First-principles data

| crystal | symmetry | theory | V/N [Å³/atom] | lab value |
|---|---|---|---|---|
| W4VN5 | I4/m | SevenNet-l3i5 (machine-learned potential) | 10 | - |
| BN | P-6m2 | vdW-DF-cx | 9 | BN (F-43m): volume 5.91 Å³/atom (diffraction) |